Simulation summary

Crystal	Space group	System	observed	Functional	Remark	Calculated E_gap [eV]
cubic GaMo4S8	-	-	-	hybrid DFT (HSE06)	-	0.84
Ir1 Se2	Pnma	on the r2SCAN structure	optical gap 1.0 eV (298 K, approximate)	CAM-B3LYP	-	3.15
CoGa2O4	Imma	on the r2SCAN+U structure	CoGa2O4 (Fd-3m): optical gap 3.55 eV (single crystal, melt-grown bulk, ellipsometry)	G0W0 from r²SCAN with spin-orbit coupling	-	2.19
chalcostibite CuSbS2	Pnma	on the r2SCAN+rVV10 structure	band gap 1.5 eV (approximate)	CAM-B3LYP	-	4.20
CsTa3O6(SeO3)2	P-3m1	-	-	r²SCAN+rVV10	-	3.17
monoclinic Li2ZrO3	-	-	smallest direct gap 5.5 eV (powder, UV-vis diffuse reflectance)	B3LYP	-	5.92
Fe2B2O5	P-1	-	band gap 3.6 eV (absorption edge from diffuse reflectance)	r²SCANh	-	2.47
Ba1 Fe12 O19	P6_3/mmc	-	-	HSEsol	-	2.57
argyrodite (Ag8GeS6)	-	-	band gap 1.39 eV (single crystal, photocurrent quantum yield spectra)	B3LYP	it relaxed far from the starting structure	1.84
chalcopyrite AgAlSe2	I-42d	-	band gap 2.55 eV	HSE06+D3	-	2.44
Mo1 O7 Se1 Zn2	P2_1	on the r2SCAN structure	-	DD-RSH-CAM with spin-orbit coupling	-	6.91
zinc-blende InP	F-43m	on the r2SCAN+rVV10 structure	band gap 1.35 eV (cubic (-43m))	G0W0 from HSE06	-	1.59
In2 O4 Sr1	Pnma	on the r2SCAN structure	band gap 3.6 eV (tunnel structure)	G0W0 from r²SCAN	-	3.86
rynersonite (CaTa2O6)	-	-	CaTa2O6 (phase not stated): band gap 4.0 eV	HSE06+D3	-	5.23
empressite (AgTe)	-	-	band gap 0.73 eV (orthorhombic)	HSE06+D3	-	0.87
Pb4(BO3)2(SO4)	P21/c	-	band gap 4.03 eV (monoclinic)	HSE06, corrected for spin-orbit coupling	-	3.98
spinel CdCr2O4	-	-	-	PBE0	-	4.70
Dy-211 (BaDy2CuO5)	-	-	-	r²SCAN+rVV10	4f levels left out	1.59
La3CuGeSe7	P63	-	band gap 2.0 eV (hexagonal, approximate value)	rVV10	-	1.00
SrMg3SiN4	I41/a	on the r2SCAN structure	band gap 3.9 eV (approximate)	hybrid DFT (HSE06)	-	3.76
Ge1 S3 Sn1	P2_1/c	-	band gap 2.23 eV	RPBE	it relaxed far from the starting structure	1.94
Cd1 Cs1 Se3 Y1	Cmcm	on the r2SCAN+rVV10 structure	optical gap 2.54 eV (for light along the 11.1 Å axis, at an unstated temperature, by optical absorption, on a single crystal)	HISS	-	3.54
perovskite KCoF3	-	-	-	AM05	-	0.00
thenardite (Na2SO4)	Fddd	on the r2SCAN structure	-	G0W0 from r²SCAN	-	9.20
alpha-Mg2SiO4	-	-	band gap 8.4 eV (forsterite, single crystal)	DFT-PBEsol	-	4.70
Bi2 Cd1 S4	C2/m	-	-	HSE06, corrected for spin-orbit coupling	-	1.74
Cu1 Rb1 S3 Zr1	Cmcm	-	band gap 1.44 eV (diffuse reflectance)	r²SCAN0	-	2.41
CaSnO3	Pnma	-	optical gap 4.44 eV (perovskite)	BEEF-vdW	-	2.34
As1 K3 Nb2 Se11	Cc	-	-	HSEsol	-	1.93
antifluorite Na2Se	-	-	-	DFT-PBEsol	-	1.98
Br2 Fe1	P-3m1	-	-	B3LYP	it relaxed far from the starting structure	3.46
ilmenite FeTiO3	-	-	-	revTPSS	-	0.00